First-principles data

We ran rVV10 on C7H6N2S8 (C2, No. 5) and found that its formation energy is 0.10 eV/atom.
When Cd4SSe2Te (I-42m, No. 121) is calculated with PET-OMat-S (machine-learned potential), the formation energy is -0.58 eV/atom.
When In4NP2Sb (Pmm2, No. 25) is calculated with PET-OMat-S (machine-learned potential), the formation energy is -0.02 eV/atom.
When AlCsHg2Te4 (I222, No. 23) is calculated with r2SCAN meta-GGA, the formation energy is -0.59 eV/atom.
We ran r²SCAN+SOC on BaPPt2 (I41/amd, No. 141) (remark: doubtful: it includes the strain energy of another functional's geometry) and found that its formation energy is -1.01 eV/atom.
We ran r2SCAN meta-GGA on Heusler Co2MnGa (Fm-3m) and found that its formation energy is -0.26 eV/atom. As measured, it has a formation enthalpy of -0.312 eV/atom (powder, 298 K, high-temperature direct synthesis calorimetry).
We ran r²SCAN+rVV10 on LuPt7 (Fm-3m, No. 225) (remark: doubtful: it includes the strain energy of another functional's geometry) and found that its formation energy is -0.55 eV/atom.
We ran rSCAN on Cl5Cs2Sc (P4/mmm, No. 123) (remark: doubtful: it includes the strain energy of another functional's geometry) and found that its formation energy is -2.42 eV/atom.
When AuH4NTe4W (I-4, No. 82) is calculated with SCAN+rVV10, the formation energy is -0.12 eV/atom.
We ran HSE06 hybrid DFT on Cd2Cl6Sr (C2/m, No. 12) and found that its formation energy is -1.65 eV/atom.
We ran DFT (PBEsol) on CdHfO7Si2 (C2, No. 5) and found that its formation energy is -2.70 eV/atom.
When CdIn7 (Fm-3m, No. 225) is calculated with MACE-MPA-0 (machine-learned potential), the formation energy is 0.01 eV/atom.
We ran SevenNet-0 (machine-learned potential) on PdSbSr (P63/mmc, No. 194) and found that its formation energy is -0.94 eV/atom.
When ZrV2C2 (Immm) is calculated with r²SCAN+rVV10 (remark: doubtful: it includes the strain energy of another functional's geometry), the formation energy is -0.78 eV/atom.
We ran DFT-LDA on Ta3Pt5 (Cmmm) (remark: doubtful: it includes the strain energy of another functional's geometry) and found that its formation energy is -0.60 eV/atom.
When K2O (Pnma, No. 62) is calculated with r2SCAN meta-GGA, the formation energy is -1.16 eV/atom. As measured, K2O (Fm-3m) has a formation enthalpy of -361.5 kJ/mol, or -1.249 eV/atom (298 K).
We ran OFR2 on BiS6Sr2Ti (R-3, No. 148) (remark: doubtful: it includes the strain energy of another functional's geometry) and found that its formation energy is -1.33 eV/atom.
When PbSnTe3Zn (Imm2, No. 44) is calculated with r2SCAN meta-GGA, the formation energy is -0.30 eV/atom.
We ran AM05 on Fe6AlGe2 (P-62m) (remark: doubtful: it includes the strain energy of another functional's geometry) and found that its formation energy is -0.11 eV/atom.
When CoIn2O6Pb (R3, No. 146) is calculated with rMS-RPBEl (remark: doubtful: it includes the strain energy of another functional's geometry), the formation energy is -1.02 eV/atom.
When CuSbF6 (P-31c) is calculated with r²SCAN+D3(BJ), the formation energy is -2.21 eV/atom.
We ran TPSS on AgMo (R-3m, No. 166) (remark: doubtful: it includes the strain energy of another functional's geometry) and found that its formation energy is 0.52 eV/atom.
We ran HSE06 hybrid DFT on Lu2O2Sb (I4/mmm, No. 139) and found that its formation energy is -2.79 eV/atom.
We ran PET-OMat-S (machine-learned potential) on B6MgTi2 (P6/mmm, No. 191) and found that its formation energy is -0.70 eV/atom.
When Al2OS5Si2 (Cm, No. 8) is calculated with SevenNet-l3i5 (machine-learned potential), the formation energy is -1.02 eV/atom.
When Co2Ga2HfIr2Ti (P-4m2, No. 115) is calculated with HSE06 hybrid DFT (remark: doubtful: it includes the strain energy of another functional's geometry), the formation energy is -0.85 eV/atom.
We ran PET-OMAD-S (machine-learned potential) on AsIn7N3P3 (Imm2, No. 44) and found that its formation energy is 0.00 eV/atom.
We ran MACE-MPA-0 (machine-learned potential) on a free-standing 2D crystal of MoS4Sn and found that its formation energy is -0.34 eV/atom.
When AuPtSb2 (P-3m1, No. 164) is calculated with DFT-LDA, the formation energy is -0.14 eV/atom.
When Ge5Rh10Ti (Pm, No. 6) is calculated with DFT (PBEsol), the formation energy is -0.59 eV/atom.
We ran r2SCAN meta-GGA on AsAu3Ba2Sn4 (P-4m2, No. 115) and found that its formation energy is -0.61 eV/atom.
When Al5As4GaSb2 (P3m1, No. 156) is calculated with AM05 (remark: doubtful: it includes the strain energy of another functional's geometry), the formation energy is -0.24 eV/atom.